{"compound": "tetragonal CaRu2As2(100) surface", "space_group": "I4/mmm", "system": "thickness t = 6.2 Å", "method": "WC", "work function [eV]": 4.21}
{"compound": "Mo2Se3Te", "space_group": "Pm", "system": "sheet, 1 layer", "experimental value": "Mo2Se3Te (alloy, P63/mmc): optical gap = 1.42 eV (1 layer, photoluminescence peak)", "method": "HSEsol", "calculated band gap [eV]": 0.27}
{"compound": "tetragonal Na2ZnSnTe4", "space_group": "I-4", "system": "In(Zn), 1/4 substitution", "method": "HSE06", "calculated widest gap near the Fermi level [eV]": 1.795, "calculated gap between filled and empty levels [eV]": 0.000}
{"compound": "tetragonal W2RuPt", "space_group": "I4/mmm", "method": "PET-OMat-S (machine-learned potential)", "volume [Å³/atom]": 15.2}
{"compound": "monoclinic PtCu3Zn(100) surface", "space_group": "C2/m", "system": "thickness t = 8.2 Å", "method": "rMS-RPBEl", "remark": "doubtful: it includes the strain energy of another functional's geometry", "surface energy [J/m2]": 1.43}
{"compound": "CaBi2S4", "system": "neutral V(S) (6-fold site) in a sheet, supercell of 28 atoms", "method": "SG4", "remark": "doubtful", "ionization energy [eV]": 5.11}
{"compound": "tetragonal SrCaIr2Si2", "space_group": "P4mm", "system": "neutral V(Sr), supercell of 24 atoms", "method": "r²SCAN", "density of states within about 0.4 eV of the Fermi level [states/eV per atom]": 0.458}
{"compound": "tetragonal Li2TlAsS4(100) surface", "space_group": "I-42m", "system": "thickness t = 16.5 Å", "method": "HSE12+SOC", "remark": "doubtful: it includes the strain energy of another functional's geometry", "surface energy [J/m2]": 0.23}
{"compound": "monoclinic Ti6Mo2SiC3", "space_group": "C2", "system": "neutral V(Mo), supercell of 24 atoms", "method": "r²SCAN", "density of states within about 0.4 eV of the Fermi level [states/eV per atom]": 0.714}
{"compound": "monoclinic CsSiP2O7F", "space_group": "P21", "system": "Sn(P) (site 2 of 2), 1/8 substitution", "method": "HSE06", "calculated widest gap near the Fermi level [eV]": 3.748, "calculated gap between filled and empty levels [eV]": 1.893, "net spin moment of the cell [μB]": 1, "largest spin moment on one atom [μB]": 0.856}
{"compound": "monoclinic Al5NAs4(010) surface", "space_group": "Cm", "system": "thickness t = 7.7 Å", "method": "HSE06", "mean distance to the nearest neighbour [Å]": 2.197, "distance between the film's outermost nuclei [Å]": 6.541, "shortest distance between two atoms [Å]": 1.808}
{"compound": "tetragonal BaPt2Al2", "space_group": "P4/nmm", "system": "neutral Al(Pt) (5-fold site), supercell of 30 atoms", "method": "r²SCAN", "density of states within about 0.4 eV of the Fermi level [states/eV per atom]": 0.522}
{"compound": "tetragonal Rh2PtIn", "space_group": "I4/mmm", "method": "PBEsol", "volume [Å³/atom]": 15.2}
{"compound": "Ga2Al2PSb3", "space_group": "Pmm2", "method": "r²SCAN", "formation energy [eV/atom]": -0.30}
{"compound": "monoclinic RbTlIn2I2Cl2", "space_group": "P2/m", "method": "PBEsol", "density [g/cm³]": 4.584, "mean distance to the nearest neighbour [Å]": 3.325, "lattice constant a [Å]": 8.209, "lattice constant b [Å]": 4.776, "lattice constant c [Å]": 8.224, "β of the conventional cell [°]": 108.5}
{"compound": "Li2TiTeO6", "space_group": "R3", "system": "Mn substituting for Li (3-fold site), 1 in 8", "method": "mBEEF", "remark": "doubtful: it includes the strain energy of another functional's geometry", "substitution energy [eV]": 1.69}